C4H6O2N2 (P2_1/c, monoclinic) / r²SCAN+rVV10 / 2p-projected electron count per N site in the occupied bands: 3.7 / occupied N 2p band centre relative to the VBM: -5.03 eV
PtPTe (Pbcn) / hybrid DFT (HSE06) / theoretical smallest valence-to-conduction band separation at the same k-point: 1.78 eV / theoretical E_g (with SOC): 1.73 eV / theoretical SOC-corrected minimum direct gap: 1.73 eV
Al13Zn16 (I-43m, cubic) / DFT (r2SCAN) / Zn 3d projected DOS at the Fermi level (states/eV per Zn atom): 0.009 / Al 3p projected DOS at the Fermi level (states/eV per Al atom): 0.25
Ge2IrLa (Immm, orthorhombic) / DFT (r2SCAN) / average net Bader charge per La atom: 1.55 e / average net Bader charge per Ir atom: -1.22 e / average net Bader charge per Ge atom: -0.16 e
Ag5CaGa7 (Imm2, orthorhombic) / DFT (r2SCAN) / Ca-site V_zz: -0.66 ×10²¹ V/m² / asymmetry parameter η of the Ca EFG tensor: 0.04 / magnitude of e²qQ/h at the Ca site: 0.647 MHz / max. NQR freq. (Ca): 0.139 MHz
C11H10Cl2CuIN2S2 (P-1) / r²SCAN+rVV10 / elastic constant C24: -3.1 GPa / elastic constant C25: -1.9 GPa / elastic constant C26: 4.1 GPa / elastic constant C34: 0.2 GPa / elastic constant C35: 4.0 GPa / elastic constant C36: 2.0 GPa
Ge5SbY8 (I-4, tetragonal) / DFT (r2SCAN) / d ln M/d ln V: 4.55 / modulus of hydrostatic compression: 69.8 GPa
LaRhSb2 (P4/nmm) / r²SCAN+rVV10 / density of states at the Fermi level: 0.60 per eV per atom
B2GeMgO6 (C2/c, monoclinic) / DFT (r2SCAN) / bulk/shear modulus ratio: 1.65 / longitudinal speed of sound: 9.28 km s⁻¹ / S-wave velocity V_S: 5.38 km s⁻¹ / Debye sound velocity v_D: 5.97 km s⁻¹ / T_D: 864 K / theoretical minimum κ_L: 2.6 W m-1 K-1
CoRh4Y5 (P4/mmm, tetragonal) / DFT (r2SCAN) / magnetization M: 0.06 μB per atom
CoO8P2W (P2_1/m, monoclinic) / r²SCAN+U / ΔE to next VB (same spin): 0.48 eV
NNbO2Sr (P4mm, tetragonal) / DFT (r2SCAN) / average net Bader charge per Sr atom: 1.61 e / average net Bader charge per Nb atom: 2.60 e / average net Bader charge per O atom: -1.34 e / average net Bader charge per N atom: -1.54 e
PtSr3Zn (P2_1/m, monoclinic) / DFT (r2SCAN) / CIE 1976 lightness: 73 / CIELAB a*: 7 / CIELAB b*: 9 / C* (CIELAB color): 12
Br5Cl2Cs3Sn2 (I4/mmm, tetragonal) / r²SCAN+rVV10 / Sn-site V_zz: -0.079 ×10²¹ V/m² / asymmetry parameter η of the Sn EFG tensor: 0.00 / Cl-site V_zz: 6.05 ×10²¹ V/m² / asymmetry parameter η of the Cl EFG tensor: 0.00 / magnitude of e²qQ/h at the Cl site: 11.9 MHz / max. NQR freq. (Cl): 5.97 MHz
Au2Rb2Se4Zr (C222, orthorhombic) / r²SCAN+rVV10 shifted to the HSE06 gap / theoretical absorption onset energy minus bandgap: 0.24 eV / direct absorption onset at α = 10 μm⁻¹: 2.91 eV / optical absorption coefficient for vertical transitions at a wavelength of 589 nm: 1.4 per μm / theoretical maximum power conversion efficiency of a 0.5 μm thick solar cell from direct absorption: 18.9 %
Pt6SbV (P4/mmm, tetragonal) / DFT (r2SCAN) / magnitude of e²qQ/h at the Sb site: 16.2 MHz / max. NQR freq. (Sb): 4.87 MHz
GdLuCu2O2S2 (P4mm) / DFT (r2SCAN) / magnitude of e²qQ/h at the Lu site: 1842 MHz / max. NQR freq. (Lu): 395 MHz / Cu-site V_zz: 0.71 ×10²¹ V/m² / asymmetry parameter η of the Cu EFG tensor: 0.53 / magnitude of e²qQ/h at the Cu site: 3.77 MHz / max. NQR freq. (Cu): 1.97 MHz
Br6I2In3U (C2/m, monoclinic) / hybrid DFT (HSE06) / maximum absolute site-projected moment within U spheres: 2.73 μ_B
ordered PtCd0.5Zn0.5 (P4/mmm, tetragonal) / DFT (r2SCAN) / reflectance at 450 nm: 51 % / reflectance at 550 nm: 58 % / reflectance at 633 nm: 61 % / reflectance at 650 nm: 61 %
Mn2O9Sr3V (P2/c, monoclinic) / r²SCAN+U / minimum V–O interatomic distance: 1.77 Å / minimum Mn–O interatomic distance: 1.90 Å / minimum Sr–O interatomic distance: 2.64 Å
AgCuMg4Pd2 (R-3m, rhombohedral) / DFT (r2SCAN) / volume-specific absorption cross-section σ_abs/V of a small sphere in H₂O (400–700 nm): 27 μm²/μm³ / volume-specific absorption cross-section σ_abs/V of a small sphere in H₂O (700–1350 nm): 0.97 μm²/μm³
Ag2Ca2Sc (P4/mbm, tetragonal) / DFT (r2SCAN) / ⟨V_Bader⟩(Ca): 15.6 Å³ / ⟨V_Bader⟩(Sc): 24.9 Å³ / ⟨V_Bader⟩(Ag): 37.2 Å³
ordered CdSe0.8S0.2 (P3m1, trigonal) / r²SCAN+rVV10 shifted to the HSE06 gap / index of refraction at 589 nm for light polarized perpendicular to the c-axis: 2.62 / n_c(589 nm): 2.68
Os2Ge3 (Pbcn) / DFT (r2SCAN) / electron effective mass: 0.47 m₀
C9H12N2O6 (P1, triclinic) / r²SCAN+rVV10 / E_form: -0.49 eV/atom
Au2Cu3Mn (Fddd, orthorhombic) / DFT (r2SCAN) / ⟨V_Bader⟩(Mn): 10.8 Å³ / ⟨V_Bader⟩(Cu): 12.0 Å³ / ⟨V_Bader⟩(Au): 19.1 Å³
MgZn2-type Ru2Zr / DFT (r2SCAN) / atomic volume: 16.4 Å³/atom [measured: volume = 16.23 Å³/atom (diffraction)]
FrO8Se2Sm (P-3, trigonal) / DFT (r2SCAN) (remark: 4f levels left out) / theoretical E_g: 4.91 eV
Sr2CaPt7Si2 (R-3m) / DFT (r2SCAN) / unscreened free-carrier plasma energy ħω_p: 4.53 eV / minimum unscreened plasma energy over polarizations: 3.50 eV / −ε′/ε″ (633 nm): 0.71 / absorptance averaged over the solar spectrum in the opaque limit: 37 % / luminous transmittance of a 10 nm thick film: 37 % / width of the hyperbolic region: 0.00 eV
La2CuAu3 (Fmmm) / DFT (r2SCAN) / density of states at the Fermi level: 0.66 per eV per atom
Y5Pd2In4 (Pbam) / DFT (r2SCAN) / 4d-projected electron count per Y site in the occupied bands: 2.0 / centre of gravity of the occupied Y 4d states with respect to the Fermi energy: -2.13 eV / 4d-projected electron count per Pd site in the occupied bands: 9.2 / centre of gravity of the occupied Pd 4d states with respect to the Fermi energy: -3.62 eV / 5s-projected electron count per In site in the occupied bands: 1.2 / centre of gravity of the occupied In 5s states with respect to the Fermi energy: -5.79 eV
CInMnMo (P-3m1, trigonal) / DFT (r2SCAN) / magnitude of e²qQ/h at the Mn site: 1.77 MHz / max. NQR freq. (Mn): 0.531 MHz / In-site V_zz: -18.2 ×10²¹ V/m² / asymmetry parameter η of the In EFG tensor: 0.00 / magnitude of e²qQ/h at the In site: 340 MHz / max. NQR freq. (In): 56.6 MHz